Task: estimate the r²SCAN result for KYSe2 [R3m].
Answer: a-axis length 4.175 Å, c 23.32 Å, theoretical density 4.046 g/cm3 and mean nearest-neighbor separation 2.987 Å

Task: estimate the r²SCAN result for rock-salt tin(II) telluride.
Answer: a-axis length 6.369 Å, theoretical density 6.333 g/cm3, mean nearest-neighbor separation 3.184 Å and Sn–neighbour distance averaged over the 6 closest atoms 3.184 Å
Experiment gives it a = 6.3 Å (rock salt) and a density of 6.5 g/cm³.

Task: estimate the GGA-PBEsol result for the Co-Pt-Ni compound CoPt3Ni4 [P4/mmm].
Answer: a-axis length 2.651 Å, c 14.00 Å, theoretical density 14.84 g/cm3 and mean nearest-neighbor separation 2.539 Å

Q: What does r²SCAN give for the Cu-Ag-In compound Cu3AgIn [Cm] (at 5 gigapascals)?
A: The a-axis length is 7.944 Å, the lattice parameter b is 4.053 Å, the c is 5.534 Å, the theoretical density is 9.788 g/cm3, the mean nearest-neighbor separation is 2.556 Å and the distance from copper to the closest atom in its first coordination shell is 2.498 Å.

Task: estimate the r²SCAN result for titanium rhodium germanide (TiRhGe) [P6_3/mmc].
Answer: a-axis length 4.327 Å, c 5.411 Å, theoretical density 8.456 g/cm3 and mean nearest-neighbor separation 2.567 Å

Q: What does r²SCAN+D3(BJ) give for SnPtS2Se2 [C2/m] (-0.8% [001] uniaxial strain)?
A: The a-axis length is 13.35 Å, the lattice parameter b is 3.676 Å, the c is 6.295 Å, the theoretical density is 6.402 g/cm3, the mean nearest-neighbor separation is 2.473 Å and the distance from sulfur to the closest atom in its first coordination shell is 2.413 Å.

Q: What does r²SCAN give for the Sr-Rh-Zn compound Sr2Rh3Zn [R-3m]?
A: The a-axis length is 5.582 Å, the c is 12.72 Å, the theoretical density is 7.974 g/cm3, the mean nearest-neighbor separation is 2.809 Å and the Sr–neighbour distance averaged over the 16 closest atoms is 3.233 Å.

Q: What does r²SCAN give for TaW2CN2 [C2] (at 5 gigapascals)?
A: The a-axis length is 6.358 Å, the lattice parameter b is 5.015 Å, the c is 4.069 Å, the theoretical density is 15.79 g/cm3, the mean nearest-neighbor separation is 2.185 Å and the mean distance d_avg of the 6 nearest atoms from the Ta site is 2.195 Å.

Q: What does r²SCAN give for Al2Si2O7 [C2/m]?
A: The a-axis length is 6.010 Å, the lattice parameter b is 7.964 Å, the c is 4.630 Å, the theoretical density is 3.431 g/cm3, the mean nearest-neighbor separation is 1.664 Å and the angle between the a and c axes of the conventional cell is 104.0 °.
In the lab, Al2Si2O7 (metakaolinite) shows a density of 2.6 g/cm³ (298 K).

Q: What does GGA-PBEsol give for barium nickelate [P6_3mc] (ε_biax = +1% in the (0001) plane)?
A: The a-axis length is 5.643 Å, the c is 4.780 Å, the theoretical density is 6.148 g/cm3, the mean nearest-neighbor separation is 2.061 Å, the distance from oxygen to the closest atom in its first coordination shell is 1.867 Å and the d_max from O to its first coordination shell is 1.871 Å.
In experiments on unstrained BaNiO3 (P63mc), a = 5.631, c = 4.808 Å (diffraction).

Task: estimate the r²SCAN+D3(BJ) result for PdNb2S4Se2 [C2/m].
Answer: a-axis length 12.14 Å, lattice parameter b 3.301 Å, c 9.952 Å, theoretical density 5.303 g/cm3, mean nearest-neighbor separation 2.425 Å and angle between the a and c axes of the conventional cell 114.8 °

Q: What does GGA-PBEsol give for praseodymium gold germanide (PrAuGe) [P6_3mc]?
A: The a-axis length is 4.445 Å, the c is 7.614 Å, the theoretical density is 10.47 g/cm3 and the mean nearest-neighbor separation is 2.752 Å.

Task: estimate the r²SCAN result for HP3-silicon disulfide (ε_biax = -1.6% in the (001) plane).
Answer: a-axis length 5.456 Å, c 8.846 Å, theoretical density 2.326 g/cm3, mean nearest-neighbor separation 2.135 Å, distance from sulfur to the closest atom in its first coordination shell 2.135 Å and d_max from S to its first coordination shell 2.135 Å
Experiment gives unstrained SiS2 (I-42d) a = 5.42, c = 8.718 Å (X-ray diffraction). Experiment gives unstrained SiS2 (orthorhombic, Ibam) a density of 2.04 g/cm³.

Q: What does r²SCAN give for potassium sodium magnesium hydride (KNa2MgH5) [Immm]?
A: The a-axis length is 3.821 Å, the lattice parameter b is 5.876 Å, the c is 11.14 Å, the theoretical density is 1.519 g/cm3 and the mean nearest-neighbor separation is 2.147 Å.

Q: What does GGA-PBEsol give for Y2O2Te [I4/mmm] (-1.6% biaxial strain in the (110) plane)?
A: The a-axis length is 3.875 Å, the c is 12.10 Å, the theoretical density is 6.166 g/cm3, the mean nearest-neighbor separation is 2.439 Å, the distance from oxygen to the closest atom in its first coordination shell is 2.215 Å and the d_max from O to its first coordination shell is 2.215 Å.

Task: estimate the r²SCAN result for barium digermanide [P-3m1].
Answer: a-axis length 4.243 Å, c 5.370 Å, theoretical density 5.604 g/cm3 and mean nearest-neighbor separation 2.849 Å
Measurements on BaGe2 (orthorhombic BaSi2 type, Pnma) find a density of 5.14 g/cm³.

Q: What does r²SCAN give for the Co-Cu-Pd compound CoCuPd8 [Cmmm] (at 3 gigapascals)?
A: The a-axis length is 3.894 Å, the lattice parameter b is 18.58 Å, the c is 3.895 Å, the theoretical density is 11.48 g/cm3, the mean nearest-neighbor separation is 2.650 Å and the distance from palladium to the closest atom in its first coordination shell is 2.580 Å.

Q: What does r²SCAN give for CoCu2Sn2 [P3m1] (at 16 GPa)?
A: The a-axis length is 4.073 Å, the c is 5.091 Å, the theoretical density is 9.616 g/cm3, the mean nearest-neighbor separation is 2.473 Å and the mean distance d_avg of the 11 nearest atoms from the Sn site is 2.732 Å.

Q: What does r²SCAN+D3(BJ) give for Ti3Sn2S5Se5 [P3m1] (at 8 gigapascals)?
A: The a-axis length is 3.493 Å, the c is 27.24 Å, the theoretical density is 5.401 g/cm3, the mean nearest-neighbor separation is 2.491 Å, the distance from tin to the closest atom in its first coordination shell is 2.506 Å and the d_max from Sn to its first coordination shell is 2.608 Å.

Q: What does r²SCAN give for ZnGaAsS [R3m] (ε_biax = +2.25% in the (0001) plane)?
A: The a-axis length is 4.010 Å, the c is 18.95 Å, the theoretical density is 4.571 g/cm3, the mean nearest-neighbor separation is 2.390 Å, the distance from arsenic to the closest atom in its first coordination shell is 2.431 Å and the d_max from As to its first coordination shell is 2.442 Å.

Q: What does r²SCAN give for cadmium zinc selenide (Cd2ZnSe3) [I-4m2] (at 3 gigapascals)?
A: The a-axis length is 4.136 Å, the c is 17.87 Å, the theoretical density is 5.727 g/cm3, the mean nearest-neighbor separation is 2.523 Å, the distance from selenium to the closest atom in its first coordination shell is 2.442 Å and the d_max from Se to its first coordination shell is 2.607 Å.

Q: What does r²SCAN+D3(BJ) give for PtNO2F6 [Cmmm] (remark: doubtful: two programs disagree under rVV10)?
A: The a-axis length is 6.661 Å.

Task: estimate the r²SCAN result for copper germanide (Cu5Ge) [R32] (ε_biax = +0.8% in the (0001) plane).
Answer: a-axis length 4.491 Å, c 12.50 Å, theoretical density 8.909 g/cm3, mean nearest-neighbor separation 2.561 Å, distance from germanium to the closest atom in its first coordination shell 2.566 Å and d_max from Ge to its first coordination shell 2.593 Å

Q: What does rVV10 give for hafnium niobium telluride (Hf2NbTe2) [I4/mmm]?
A: The a-axis length is 3.683 Å, the c is 18.32 Å, the theoretical density is 9.420 g/cm3 and the mean nearest-neighbor separation is 2.987 Å.

Task: estimate the r²SCAN result for γ′-TaCo3.
Answer: a-axis length 3.600 Å, theoretical density 12.73 g/cm3 and mean nearest-neighbor separation 2.546 Å
As measured, it has a = 3.67 Å (diffraction) and a density of 12.25 g/cm³ (α, Cu3Au type, X-ray density, metastable phase, X-ray diffraction).

Task: estimate the r²SCAN result for CuAu-I-type MnPd (-1.5% [110] uniaxial strain).
Answer: a-axis length 3.163 Å, c 2.982 Å, theoretical density 8.981 g/cm3, mean nearest-neighbor separation 2.675 Å, distance from manganese to the closest atom in its first coordination shell 2.675 Å and d_max from Mn to its first coordination shell 3.163 Å
As measured, unstrained MnPd (P4/mmm) has a = 2.877, c = 3.585 Å (diffraction).

Q: What does r²SCAN give for magnesium tantalum boride (MgTa3B8) [P6/mmm]?
A: The a-axis length is 3.075 Å, the c is 13.54 Å, the theoretical density is 9.785 g/cm3 and the mean nearest-neighbor separation is 1.995 Å.

Q: What does r²SCAN give for ordered Mg0.5Zn0.5O [P-4m2]?
A: The a-axis length is 3.239 Å, the c is 4.503 Å, the theoretical density is 4.277 g/cm3, the mean nearest-neighbor separation is 1.967 Å, the distance from zinc to the closest atom in its first coordination shell is 1.983 Å and the d_max from Zn to its first coordination shell is 1.983 Å.

Task: estimate the r²SCAN result for titanium [P6/mmm].
Answer: a-axis length 4.568 Å, c 2.825 Å, theoretical density 4.671 g/cm3 and mean nearest-neighbor separation 2.700 Å
In experiments on it, a = 4.625, c = 2.813 Å (ω, hP2, metastable, decompressed). In experiments on Ti (α, hexagonal, P63/mmc), the density is 4.5 g/cm³.

Q: What does HSE give for SiSn [P-6m2] (at 1.5 GPa)?
A: The a-axis length is 4.195 Å, the c is 6.928 Å, the theoretical density is 4.617 g/cm3, the mean nearest-neighbor separation is 2.466 Å, the distance from silicon to the closest atom in its first coordination shell is 2.354 Å and the d_max from Si to its first coordination shell is 2.578 Å.

Task: estimate the r²SCAN result for CoPtNi2GeSi [P4mm].
Answer: a-axis length 3.488 Å, c 6.070 Å, theoretical density 10.61 g/cm3, mean nearest-neighbor separation 2.318 Å and Co–neighbour distance averaged over the 13 closest atoms 2.762 Å

Q: What does rVV10 give for HfTiSe2Te2 [P2/m] (+1% [010] uniaxial strain)?
A: The a-axis length is 6.511 Å, the lattice parameter b is 3.811 Å, the c is 6.582 Å, the theoretical density is 6.511 g/cm3, the mean nearest-neighbor separation is 2.701 Å and the distance from hafnium to the closest atom in its first coordination shell is 2.698 Å.